1. MgCd2Ir9 (space group #44): MACE-MPA-0 (machine-learned potential) bulk modulus 236 GPa
2. zinc-blende ZnS (space group F-43m), -3% biaxial strain in the (111) plane: GGA-PBEsol calculated band gap 2.09 eV; vs lab value: unstrained ZnS (zincblende, F-43m): band gap = 3.66 eV (300 K)
3. LuS2 (space group #12): GGA-PBEsol volume 20.9 Å³/atom
4. InGaSb2Se2Te4 (space group Pm): r2SCAN+D3(BJ) density of states within about 0.2 eV of the Fermi level 0.133 states/eV per atom
5. Ti3In (space group #59): vdW-DF (remark: doubtful: it includes the strain energy of another functional's geometry) energy relative to the Pm-3m structure -10.59 meV/atom
6. MoInO4 (space group #65): PET-OMat-S (machine-learned potential) volume 12.5 Å³/atom
7. SbP3O4F4 (space group #1): rVV10 (remark: without LO-TO splitting) top optical phonon 922 cm-1
8. Cs2HgTe2 (space group I4/mmm): MACE-MPA-0 (machine-learned potential) (remark: doubtful: it relaxed to a cell whose proportions differ from the given one's by over 8%) bulk modulus 8 GPa
9. Ta3Ag (space group #65): r²SCAN density of states within about 0.2 eV of the Fermi level 0.786 states/eV per atom, mean Fermi velocity 4.073 10⁵ m/s, Drude plasma energy (mean over directions) 5.394 eV, resistivity times mean free path, ρλ (mean over directions) 9.408 10⁻¹⁶ Ω m²
10. WMnFeAl (space group F-43m): BEEF-vdW lowest optical phonon at the zone centre (negative if imaginary) 184.3 cm⁻¹
11. delafossite LaCuO2 (space group R-3m), +3% uniaxial strain along [11-20]: MACE-MPA-0 (machine-learned potential) (remark: without LO-TO splitting) top optical phonon 621 cm-1; vs lab value: unstrained LaCuO2 (3-layer polytype, R-3m): highest zone-centre phonon = 652 cm⁻¹ (powder, Raman)
12. In5PAs2Sb2 (space group #12), +2.25% shear strain between [001] and [010]: GGA-PBEsol (remark: without LO-TO splitting) top optical phonon 227 cm-1
13. AlPSeS2 (space group C2/m): r2SCAN+D3(BJ) highest zone-centre vibration of the computed cell 511.2 cm⁻¹, energy of mixing from AlPSe3 and AlPS3 in the C2/m structure 30.31 meV/atom
14. Ba2CoO3 (space group #71): rigid-ion Morse (force field) (remark: doubtful: it relaxed to a cell whose proportions differ from the given one's by over 8%) lowest optical phonon at the zone centre (negative if imaginary) 61.34 cm⁻¹
15. Ru7Co (space group #225): GGA-PBEsol bulk modulus 333 GPa
16. ZrSi2C3 (space group #44): HSE06 lowest optical phonon at the zone centre (negative if imaginary) 176.1 cm⁻¹
17. SrGe2Br6 (space group C2/m): rVV10 energy of formation -1.37 eV/atom
18. Sn2PbSi5 (space group #111), -0.75% uniaxial strain along [001]: PET-MAD-S 1.6 (machine-learned potential) lowest optical phonon at the zone centre (negative if imaginary) 56.82 cm⁻¹
19. half-Heusler MgPtSb, -0.5% biaxial strain in the (110) plane: LAK density of states within about 0.2 eV of the Fermi level 0.392 states/eV per atom, mean Fermi velocity 8.445 10⁵ m/s, energy relative to the unstrained cell 0.519 meV/atom, mean in-plane stress, positive in tension -0.801 GPa
20. Ga2Al2N3As (space group #35): r²SCAN energy of formation -0.64 eV/atom
21. Hf2VMoGa2 (space group #115): r²SCAN density of states within about 0.2 eV of the Fermi level 0.578 states/eV per atom
22. Ag4Ge2S4TeSe (space group #8): HSE06 mean distance from Se to its 4 nearest neighbours 2.616 Å, mean distance from Te to its 4 nearest neighbours 2.722 Å
23. cubic K2LiAlH6, at 1.5 GPa: LDA volume 10.5 Å³/atom
24. KLiTe (space group #194): PET-OMAD-S (machine-learned potential) shear modulus (Hill average) 12.89 GPa, Young's modulus (Hill average) 30.76 GPa, elastic constant C11 42.40 GPa, elastic constant C12 10.03 GPa, elastic constant C13 9.48 GPa, elastic constant C33 18.75 GPa
25. Ti2GaC (space group #166): r²SCAN resistivity from phonons at 300 K (in the basal plane) 11.77 μΩ cm, resistivity from phonons at 300 K (along c) 41.96 μΩ cm, electron-phonon coupling constant λ 0.232, electrons' mean free path at 300 K 10.69 nm
26. Cs2HgBr3Cl (space group #8): GGA-PBEsol (remark: doubtful: it relaxed to a cell whose proportions differ from the given one's by over 8%; without LO-TO splitting) top optical phonon 267 cm-1
27. CeAgGe (space group P63mc): HSE06 net moment 0.34 μB/atom
28. ScTiP2 (space group #166), at 20 GPa: r²SCAN lowest optical phonon at the zone centre (negative if imaginary) 255.4 cm⁻¹
29. Ag2CuPbTe4 (space group #121): r²SCAN lowest optical phonon at the zone centre (negative if imaginary) 38.17 cm⁻¹
30. SrPtO3 (space group #74): HISS calculated smallest direct gap 2.176 eV, hole mass (harmonic mean over directions) 1.425 m_e
31. Sr4Cd (space group Pm-3m): GGA-PBEsol density of states within about 0.2 eV of the Fermi level 1.546 states/eV per atom, shear modulus (Hill average) 4.31 GPa, Young's modulus (Hill average) 11.83 GPa, elastic constant C11 24.99 GPa, elastic constant C12 10.63 GPa, elastic constant C44 3.02 GPa
32. KVCl6 (space group #216): MACE-MPA-0 (machine-learned potential) volume 30.5 Å³/atom